First-principles data

1. orthorhombic germanium monoselenide: DFT-LDA (remark: doubtful: it includes the strain energy of another functional's geometry) energy of formation -0.21 eV/atom; vs experiment: formation enthalpy -50.3 kJ/mol (298.15 K)
2. Cs4Tl3InI8 (P-3m1, trigonal): GGA-PBEsol (remark: doubtful: it includes the strain energy of another functional's geometry) energy of formation -1.16 eV/atom
3. Cs2CrFeCl6 (C2/m, monoclinic): SevenNet-l3i5 (machine-learned potential) energy of formation -1.37 eV/atom
4. ordered Hf0.5Zr0.5N (Pmmn, orthorhombic): GGA-PBEsol energy of formation -1.93 eV/atom
5. Cd8Se3STe4 (P3m1): PET-MAD-S 1.6 (machine-learned potential) energy of formation -0.65 eV/atom
6. normal spinel magnesium orthostannate: SevenNet-l3i5 (machine-learned potential) energy of formation -2.24 eV/atom
7. Ge2MoCrTe6 (R3, rhombohedral): PBE+D3(BJ) energy of formation -0.08 eV/atom
8. Zr2SnGeSi2N8 (Pm, monoclinic): AM05 (remark: doubtful: it includes the strain energy of another functional's geometry) energy of formation -0.70 eV/atom
9. 3R-indium monoselenide, 2D sheet, 1 ML: PBE+D3(BJ) energy of formation -0.41 eV/atom
10. CsZrBr3 (P63/mmc): PET-MAD-S 1.6 (machine-learned potential) energy of formation -1.75 eV/atom
11. AlIn2Ga3N6 (Cm, monoclinic): MACE-MPA-0+D3(BJ) (machine-learned potential) energy of formation -0.55 eV/atom
12. CrCoCu (Imm2): GGA-PBE energy of formation 0.21 eV/atom
13. Zr2TiMoSi8 (P2, monoclinic): r²SCAN (remark: doubtful: it includes the strain energy of another functional's geometry) energy of formation -0.47 eV/atom
14. dicesium zinc tetrachloride (P21/m, monoclinic): r²SCAN (remark: doubtful: it includes the strain energy of another functional's geometry) energy of formation -1.96 eV/atom; vs experiment: Cs2ZnCl4 (Pnma): formation enthalpy -1340.5 kJ/mol, or -1.9847 eV/atom (298.2 K, solution calorimetry)
15. InAlO3 (R32): WC (remark: doubtful: it includes the strain energy of another functional's geometry) energy of formation -2.38 eV/atom
16. GeBi2Te4 (R3m, rhombohedral): r2SCAN+rVV10 energy of formation -0.18 eV/atom; vs experiment: GeBi2Te4 (R-3m): formation enthalpy -149.8 kJ/mol (powder, 298 K, EMF of concentration cells)
17. Sc4SeTeS4, 2D sheet: GGA-PBE energy of formation -1.57 eV/atom
18. FeMoSi2 (P21, monoclinic): vdW-DF-C09 (remark: doubtful: it includes the strain energy of another functional's geometry) energy of formation -0.38 eV/atom
19. Pt3PdBi8 (R-3, rhombohedral): revTPSS (remark: doubtful: it includes the strain energy of another functional's geometry) energy of formation -0.18 eV/atom
20. Al8AsP7 (P3m1): SevenNet-l3i5 (machine-learned potential) energy of formation -0.62 eV/atom
21. WMoS2Se2 (Pm, monoclinic): MS2 (remark: doubtful: it includes the strain energy of another functional's geometry) energy of formation -0.75 eV/atom
22. Ge2Bi2Se5 (P-3m1, trigonal): r2SCAN+rVV10 energy of formation -0.31 eV/atom
23. Hf4ZnSi (I422): PET-OMAD-S (machine-learned potential) energy of formation -0.47 eV/atom
24. nickel(II) selenide (P4/nmm, tetragonal): PET-OMat-S (machine-learned potential) (remark: doubtful: it includes the strain energy of another functional's geometry) energy of formation -0.22 eV/atom; vs experiment: NiSe (phase not stated): formation enthalpy -14.1 kcal/mol, or -0.306 eV/atom (298 K)
25. ordered Mg0.5Cd0.5S (P3m1, trigonal): r²SCAN (remark: doubtful: it includes the strain energy of another functional's geometry) energy of formation -1.22 eV/atom
26. Hf2PbSiO8 (I-4m2, tetragonal): MACE-MPA-0+D3(BJ) (machine-learned potential) energy of formation -2.76 eV/atom
27. ordered AlP0.5As0.5 (R3m, rhombohedral): GGA-PBE (remark: doubtful: it includes the strain energy of another functional's geometry) energy of formation -0.55 eV/atom
28. GaAlAsSb (Cm, monoclinic): r²SCAN energy of formation -0.37 eV/atom
29. ordered PdSi0.5Ge0.5 (Pmc21, orthorhombic): GGA-PBE (remark: doubtful: it includes the strain energy of another functional's geometry) energy of formation -0.47 eV/atom
30. zircon-type ZrSiO4: SevenNet-0 (machine-learned potential) energy of formation -3.12 eV/atom; vs experiment: formation enthalpy -3.5125 eV/atom (zircon)
31. ScBS2O (Cc, monoclinic): MACE-MPA-0 (machine-learned potential) energy of formation -1.75 eV/atom
32. L10 PdZn: DFT-LDA (remark: doubtful: it includes the strain energy of another functional's geometry) energy of formation -0.54 eV/atom